DFT results

DFT (PBEsol) predicts that Sr2CaO2ClBr in No. 107 has a static ε_r of 31.2.
DFT (PBEsol) predicts that CsRb4Cl5 in No. 71 has a static ε_r of 5.7.
DFT (PBEsol) gives Li3Tl2Br5 in No. 12 (+1% biaxial strain in the (001) plane, other dimensions held) a static ε_r of 16.1.
r2SCAN+D3(BJ)-ATM gives RbTaF6 in No. 225 (+2% uniaxial strain along [001], other dimensions held) a static ε_r of 3.5.
DFT (PBEsol) gives Mg2Zn3S4Se in No. 119 a static ε_r of 8.3.
DFT (r2SCAN) predicts that GaN in No. 160 (at 2.5 GPa) has a static ε_r of 9.7. As measured, GaN (P63mc) at ambient pressure has a static permittivity of 9.3.
DFT (r2SCAN) gives Mg3Zn2S3Se2 in No. 160 (at 2 GPa) a static ε_r of 7.2.
DFT (PBEsol) gives SrPdF6 in Fm-3m (+3% biaxial strain in the (001) plane) a static ε_r of 5.7.
DFT (PBEsol) gives GaPOS3 in No. 1 (+2.4% uniaxial strain along [001]) a static ε_r of 7.8.
DFT (PBEsol) gives K2Na2ZrS3Se in Cm a static ε_r of 5.3.
DFT (PBEsol) gives CaBeGe in F-43m a static ε_r of 15.8.
DFT (PBEsol) gives Al3BAs2P2 in No. 42 (remark: doubtful) a static ε_r of 11.8.
DFT (PBEsol) gives Cs2WO2F4 in C2/m a static ε_r of 12.6.
DFT (LDA) gives B1 MgSe a static ε_r of 16.9.
DFT (r2SCAN) gives Ag2ZnGeS4 in No. 7 (on the lattice of Ag2ZnSiS4) a static ε_r of 8.7.
DFT (PBEsol) gives scheelite-type CaMoO4 in I41/a (+2% uniaxial strain along [001], other dimensions held) a static ε_r of 12.1. As measured, unstrained CaMoO4 (I41/a) has a static permittivity of 9.5 (ceramic, microwave frequency, sintered with Y2O3-Li2O aid).
DFT (PBEsol) predicts that BaCuAgO2 in No. 15 has a static ε_r of 17.3.
DFT (PBEsol) gives Sr3Sc2O6 in No. 139 (-1.2% biaxial strain in the (001) plane) a static ε_r of 24.9.
DFT (r2SCAN) predicts that Rb2PdAsP in No. 11 (-2.4% biaxial strain in the (001) plane) (remark: doubtful) has a static ε_r of 10.6.
DFT (r2SCAN) predicts that CuAlGaS3Br in Cm (+1.5% shear strain between [001] and [010]) has a static ε_r of 7.6.
DFT (PBEsol) predicts that CsKSb2SSe3 in No. 1 (-2.25% biaxial strain in the (001) plane, other dimensions held) has a static ε_r of 15.5.
DFT (r2SCAN) gives BaTaNbO6 in No. 8 (-0.75% uniaxial strain along [001]) a static ε_r of 14.8.
DFT (PBEsol) gives Sr2AlO3H in No. 107 (at 3 GPa) a static ε_r of 11.3.
DFT (r2SCAN) gives Ruddlesden-Popper Sr2TiO4 (+1.5% shear strain between [100] and [001]) a static ε_r of 59.1. Experiment gives unstrained Sr2TiO4 (tetragonal Ruddlesden-Popper n=1, I4/mmm) a static permittivity of 39.41 (ceramic, Hakki-Coleman dielectric resonator).
DFT (r2SCAN) gives Sr2OsH6 in Fm-3m a static ε_r of 9.6.
DFT (PBEsol) predicts that SrMgC2O6 in R-3 has a static ε_r of 9.0.
DFT (PBEsol) gives Na2Ga2Se3Te in No. 5 a static ε_r of 10.0.
DFT (r2SCAN) gives LaGaF6 in No. 148 (on the lattice of LaRhF6) (remark: doubtful: it relaxed to a cell whose proportions differ from the given one's by over 8%) a static ε_r of 8.3.
DFT (PBEsol) predicts that LuFCl2 in No. 15 (at 16 GPa) has a static ε_r of 8.9.
DFT (PBEsol) gives RbIO3 in R3m (on the lattice of KIO3) a static ε_r of 8.6.
DFT (PBEsol) gives wolframite InTaO4 in P2/c (+2.25% shear strain between [100] and [010]) a static ε_r of 18.1.
DFT (r2SCAN) predicts that SrHOI in No. 186 (-2% biaxial strain in the (0001) plane) has a static ε_r of 6.7.